DFT results

monoclinic Ba2CuO7Si2; optPBE-vdW; largest spin moment on one atom 0.614 μB
MnO5SiZn in P-1; r2SCAN+rVV10 (remark: not the ground state); largest spin moment on one atom 2.634 μB
clinopyroxene cobalt metagermanate; r2SCAN meta-GGA (remark: doubtful: the cell isn't fully relaxed); largest spin moment on one atom 2.654 μB [lab value: ordered moment 4.39 μB (single crystal, for Co, 3 K, single-crystal neutron diffraction)]
Br14Cs6Li9S in Cm; PBEsol+SOC; largest spin moment on one atom 0.427 μB; largest orbital moment on one atom, in size 0.013 μB
Tl2MnSnTe4 in I-42m; DFT (PBEsol) (remark: not the ground state); largest spin moment on one atom 4.260 μB
Cl5Fr2MoO in I4mm; r2SCAN meta-GGA; largest spin moment on one atom 0.480 μB
CaCl6Mn in C2, nanosheet, 1-layer-thick film; HSE06 hybrid DFT; largest spin moment on one atom 3.307 μB
CaPuO4 in R-3m, (11-20) surface, 3.8 Å film; PBEsol+U+SOC; largest spin moment on one atom 1.966 μB; largest orbital moment on one atom, in size 1.658 μB
Ge11N12O6Re in P1; DFT (PBEsol); largest spin moment on one atom 0.397 μB
FeNa2Se2 in Ibam; HSE06 hybrid DFT (remark: not the ground state); largest spin moment on one atom 3.521 μB
MnBiS2Br in C2/m; DFT-LDA (remark: not the ground state); largest spin moment on one atom 4.544 μB
La2ZnRhO6 in P21/c, (010) surface, 11.3 Å film; HSE06 hybrid DFT; largest spin moment on one atom 0.604 μB
BaCoO8Te2(100) slab in C2/m, 8.4-Å-thick slab; r2SCAN meta-GGA; largest spin moment on one atom 1.921 μB
chromic oxide (Cr2O3), (010)-oriented slab, approximately 8 Å thick; HSE06 hybrid DFT (remark: not the ground state); largest spin moment on one atom 2.903 μB
Fe2KLaO6 in P4/mmm, neutral La vacancy (V_La), 40-atom supercell; HISS; largest spin moment on one atom 3.644 μB
double perovskite strontium aluminum niobate, Ta substituting for Sr (Ta_Sr), substituted fraction x = 1/8; HSE06 hybrid DFT (remark: doubtful); largest spin moment on one atom 0.435 μB
scheelite-type praseodymium orthoarsenate; PBEsol+U; largest spin moment on one atom 1.911 μB
VO2 in I4/m, (101) surface, 8.1 Å film; HSE06 hybrid DFT; largest spin moment on one atom 1.592 μB
M-gadolinium orthoniobate; PBEsol+SOC (remark: doubtful); largest spin moment on one atom 6.742 μB; largest orbital moment on one atom, in size 0.015 μB
AgTbTe2(100) slab in P-421m, 3.5-Å-thick slab; r2SCAN meta-GGA (remark: not the ground state); largest spin moment on one atom 5.831 μB
Gd3CI3 in P21/m; HISS; largest spin moment on one atom 7.119 μB
BiO8V2Y in I-4m2, H substituting for O (H_O) (site 2 of 2), 12.5% H substitution; r2SCAN+D3(BJ) (remark: doubtful: differences from other cells or methods may come from unequal k-meshes, smearings or other settings); largest spin moment on one atom 0.692 μB
MnN3Zn2(100) slab in Cmc21, 4.7-Å-thick slab; r2SCAN meta-GGA (remark: not the ground state); largest spin moment on one atom 1.727 μB
HfMnO4(010) slab in P2/c, 15.4-Å-thick slab; HSE06 hybrid DFT (remark: not the ground state); largest spin moment on one atom 2.682 μB
SrCaCu2F8 in I-4; r2SCAN+D3(BJ); largest spin moment on one atom 0.782 μB
F4MgMn(110) slab in C2/c, 9.2-Å-thick slab; DFT (PBEsol); largest spin moment on one atom 4.356 μB
fluorite cerium(IV) oxide, W substituting for Ce (W_Ce), substituted fraction x = 1/16; DFT (PBEsol) (remark: doubtful); largest spin moment on one atom 0.410 μB
AlCr3Mn2Se8 in R-3m; DFT (PBEsol); largest spin moment on one atom 4.114 μB
Ca6FeN5 in P63/mcm; HSE06 hybrid DFT; largest spin moment on one atom 2.601 μB
Hf2Se8SnV in P2/m, nanosheet, 2L; r2SCAN+rVV10 (remark: not the ground state); largest spin moment on one atom 1.203 μB
NaSrRu2O6 in Pmc21, neutral Sr vacancy, 40-atom cell; r2SCAN meta-GGA; largest spin moment on one atom 1.453 μB
BeV2O6 in C2, neutral Be interstitial, 36-atom cell; r2SCAN+D3(BJ)-ATM (remark: doubtful: differences from other cells or methods may come from unequal k-meshes, smearings or other settings); largest spin moment on one atom 0.740 μB